Task: estimate the LDA result for Sn$_{2}$Zn$_{2}$Ni$_{3}$(001) [C2/m, #12] (14.1 Å thick layer).
Answer: work function 4.21 eV

Task: estimate the PBEsol result for the (100) surface of Hf3Ge2 [P4/mbm] (3.5 Å film).
Answer: work function 3.96 eV

Task: estimate the PBEsol result for a sheet of TiSTe [P3m1] (2 layers).
Answer: work function 5.18 eV

Task: estimate the PBE result for a slab cut parallel to the (0001) plane of In (~8 Å thick).
Answer: work function 3.77 eV

Task: estimate the PBE result for an arsenic atom occupying a tellurium lattice site (6-fold site) in a sheet of Sc$_{2}$Te$_{3}$ (8.33% As substitution).
Answer: work function 5.62 eV

Task: estimate the AM05 result for MnCrNb$_{2}$P$_{2}$(100) [Pmn2$_{1}$, #31] (7.0 Å thick layer).
Answer: work function 3.80 eV

Q: What does LDA give for a nanosheet of ordered HfTe$_{1.5}$S$_{1.5}$ [Pm, #6] (2-layer slab) (remark: doubtful)?
A: The work function is 5.11 eV.

Task: estimate the PBEsol result for the (111) surface of Al3Ni [Pm-3m] (8.9 Å film).
Answer: work function 4.21 eV

Experimentally, TaS2 (P63/mmc) has a work function of 5.6 eV.
Q: What does LDA give for a nanosheet of 2H-TaS$_{2}$ (1 ML)?
A: The work function is 6.16 eV.

Experimentally, TiN (Fm-3m) has a work function of 3.74 eV.
Task: estimate the RPBE result for the (001) surface of rock-salt TiN [Fm-3m] (10.6 Å film).
Answer: work function 2.71 eV

Q: What does HSE06 give for NbScSi$_{2}$(100) [Pmn2$_{1}$, #31] (7.4 Å thick layer)?
A: The work function is 3.81 eV.

Task: estimate the PBE result for the (110) surface of NbBi [I41md] (8.2 Å film).
Answer: work function 3.83 eV

Q: What does r2SCAN give for AlCo$_{2}$Nb(110) [P4/mmm, #123] (7.8 Å thick layer)?
A: The work function is 4.47 eV.

Q: What does PBEsol give for the (001) surface of HfTiSi4 [P2/c] (4.2 Å film)?
A: The work function is 3.73 eV.

In the lab, ZrSi2 (Cmcm) shows a work function of 4.1 eV.
Task: estimate the PBE result for ZrSi$_{2}$(001) [Cmcm, #63] (3.7 Å thick layer).
Answer: work function 4.25 eV

Q: What does LDA give for the (110) surface of WMo [Cmme] (7.7 Å film)?
A: The work function is 4.72 eV.